MGGAC gives lanthanum iron oxide (#62) a density of states within about 0.4 eV of the Fermi level of 0.267 states/eV per atom, a spin polarisation near the Fermi level of -29.99 % and a largest spin moment on one atom of 3.922 μB. Measurements on LaFeO3 (Pnma) find an ordered moment of 4.4 μB (for Fe, 110 K, neutron powder diffraction).
HISS gives In7Zn (#225) (remark: doubtful) a density of states within about 0.4 eV of the Fermi level of 0.466 states/eV per atom.
DFT-PBEsol gives GaMo2B (#194) a density of states within about 0.2 eV of the Fermi level of 0.546 states/eV per atom, a shear modulus (Hill average) of 106.1 GPa, a Young's modulus (Hill average) of 272.0 GPa, an elastic constant C11 of 326.4 GPa, an elastic constant C12 of 110.1 GPa and an elastic constant C13 of 181.4 GPa.
DFT (r2SCAN) predicts that the La4SbSe2S(110) surface (#74) (12.2 Å film) has a mean distance to the nearest neighbour of 2.986 Å, a distance between the film's outermost nuclei of 9.892 Å and a shortest distance between two atoms of 2.840 Å.
r2SCAN+D3(BJ)-ATM gives Br substituting for I (5-fold site) in KSnFI2 (P21/m) (1 in 12) (remark: doubtful: it includes the strain energy of another functional's geometry) a substitution energy of -0.4 eV.
PET-OMat-S (machine-learned potential) gives Al2S2Se (#109) a shear modulus (Hill average) of 19.75 GPa, a Young's modulus (Hill average) of 48.00 GPa, an elastic constant C11 of 65.00 GPa, an elastic constant C12 of 12.94 GPa, an elastic constant C13 of 13.15 GPa and an elastic constant C33 of 47.10 GPa.
hybrid DFT (HSE06) gives the (100) surface of BaAu2GaSi (P4/nmm) (4.5 Å film) a calculated band gap of 0.0 eV.
hybrid DFT (HSE06) gives LaMg4Ba3 (#123) a density of states within about 0.2 eV of the Fermi level of 0.695 states/eV per atom.
hybrid DFT (HSE06) gives GaIn5P5As (#25) a calculated widest gap near the Fermi level of 1.262 eV and a calculated gap between filled and empty levels of 1.262 eV.
DFT-PBEsol predicts that IrMn2Si (#216) has a lattice constant a of 5.762 Å, a density of 11.46 g/cm³, a mean distance to the nearest neighbour of 2.495 Å and a shortest distance between two atoms of 2.495 Å.
hybrid DFT (HSE06) predicts that a platinum atom occupying a chromium lattice site (Pt_Cr) (6-fold site) in C14 Cr2Ti (#194) (1 in 24) has a substitution energy of -2.6 eV.
PBEsol+D3 gives a two-dimensional (2D) nanosheet of AlGaSeS (#156) (4 layers) (remark: doubtful) an electron affinity of 3.6 eV.
DFT-PBEsol predicts that the (010) surface of SnGeBi2Se5 (Cm) (11.6 Å film) has an ionization energy of 4.6 eV.
HLE16 gives a neutral silver vacancy defect (Vac_Ag) in AgKC2 (#123) (32-atom cell) a net spin moment of the cell of 0.998 μB and a largest spin moment on one atom of 0.351 μB.
r2SCAN+rVV10 predicts that a neutral oxygen vacancy defect (Vac_O) (site 1 of 5) in lutetium disilicate (#11) (44-atom cell, from the pure elements) has a formation energy of 6.2 eV.
PET-OMat-S (machine-learned potential) predicts that Fe2PdMn3Ni9 (Imm2) has a formation energy of 0.0 eV per atom.
DFT (r2SCAN) predicts that MnTl2GeCl6 (#148) (remark: not the ground state; doubtful) has an electron effective mass of 0.75 electron masses.
HSE06+D3(BJ) gives SnHfS3Se (#6) a calculated band gap of 0.6 eV.
MS1 gives a titanium atom occupying a zirconium lattice site (Ti_Zr) in Al3Au2IrZrHf2 (#38) (1 in 4) a density of states within about 0.4 eV of the Fermi level of 0.520 states/eV per atom.
WC predicts that Hf6GeAs2 (P31m) has a density of states within about 0.4 eV of the Fermi level of 0.449 states/eV per atom.
MEAM (force field) gives MnFe2Ni (P3m1) (remark: without LO-TO splitting) a highest zone-center phonon of 257 cm⁻¹.
hybrid DFT (HSE06) predicts that the GaFrS2(001) surface (#15) (8.2 Å film) has an ionization energy of 5.9 eV.
DFT-PBEsol predicts that a rhenium atom occupying an aluminum lattice site (Re_Al) in α2-trititanium aluminide (1 in 6) has a substitution energy of 1.4 eV.
hybrid DFT (HSE06) gives the Al2GdSi2(11-20) surface (#164) (6.3 Å film) a density of states within about 0.2 eV of the Fermi level of 0.220 states/eV per atom, a spin polarisation near the Fermi level of 33.58 % and a largest spin moment on one atom of 7.160 μB.